formula & space group & system & method & remark & ω_max(Γ) [1/cm] & observed \\
\hline
O6 Pb2 Sc1 Ta1 & #25 & - & PBE & without LO-TO splitting & 721 & O6 Pb2 Sc1 Ta1 (Fm-3m): highest zone-centre phonon = 830 cm⁻¹ (Raman scattering) \\
Mg3SSeTe & P3m1 & - & PW91 & without LO-TO splitting & 345 & - \\
Mn1 O6 Pb1 Ti2 & #146 & - & PET-OMat-S (machine-learned potential) & without LO-TO splitting & 760 & - \\
Mo1 Si2 & #180 & using the CrSi₂ cell parameters & PBEsol & without LO-TO splitting & 502 & unstrained Mo1 Si2 (I4/mmm): highest zone-centre phonon = 440 cm⁻¹ (Raman scattering) \\